Calculated properties

Q: What does PET-MAD-S 1.6 (machine-learned potential) give for Nb incorporated on the Ta sublattice in MoNTa (P4/nmm, tetragonal) (1 in 8)?
A: The substitution energy E_sub is -0.1 eV.

Q: What does DFT (LDA) give for the (11-20) surface plane of GeRhTi (P63/mmc, hexagonal) (8.6 Å film)?
A: The DOS within ~0.2 eV of EF is 0.867 states/eV per atom.

Task: estimate the DFT-r2SCAN result for BiGa2O8Sb (Cmmm, orthorhombic).
Answer: volume per atom 11 Å³/atom

Q: What does DFT-HSE06 give for the (100) surface plane of α-yttrium fluorosulfide (9.3 Å film)?
A: The ionization energy is 6.1 eV.

Task: estimate the PET-OMat-S (machine-learned potential) result for the (100) surface plane of Ni5V (Cmmm, orthorhombic) (7.0 Å film).
Answer: specific surface energy 2.6 J/m²

Q: What does LAK give for ordered Si0.5Sn0.5 (Cm, monoclinic)?
A: The DOS within ~0.4 eV of EF is 0.046 states/eV per atom.

Experimentally, undoped MgMoO4 (C2/m) has a band gap of 4.97 eV (single crystal, optical absorption edge).
Q: What does DFT-HSE06 give for Zr substituting for Mo (site 1 of 2) in beta-MgMoO4 (C2/m) (1 in 4)?
A: The computed maximum gap around the Fermi energy is 2.154 eV, the computed E_gap (HOMO-LUMO) is 2.109 eV, the total spin magnetic moment of the cell is 2 μB and the maximum site-projected spin moment is 0.824 μB.

Task: estimate the DFT-PBEsol result for the (010) surface plane of Al5Co6Nb (Cmmm, orthorhombic) (12.2 Å film).
Answer: DOS within ~0.2 eV of EF 0.602 states/eV per atom and maximum site-projected spin moment 0.000 μB

Q: What does MGGAC give for a neutral Ge vacancy defect (next to 3 Ge and 1 Si) in ordered Ge0.75Si0.25 (Pmmn, orthorhombic) (32-atom cell)?
A: The computed E_gap (HOMO-LUMO) is 0.000 eV.

Task: estimate the DFT (LDA) result for a neutral In vacancy defect (site 2 of 4) in CaIn9Y2 (P4/mmm, tetragonal) (24-atom cell, from the pure elements) (remark: doubtful: it includes the strain energy of another functional's geometry).
Answer: formation enthalpy 1.4 eV

Q: What does DFT-HSE06 give for the (100) surface plane of I5K2Mn (I4mm, tetragonal) (4.2 Å film)?
A: The conduction band minimum below the vacuum level is 5.5 eV.

Q: What does DFT-r2SCAN give for Si incorporated on the Ga sublattice (site 1 of 2) in Al3Ga4P7 (Imm2, orthorhombic) (1 in 8)?
A: The substitution energy E_sub is 1.6 eV.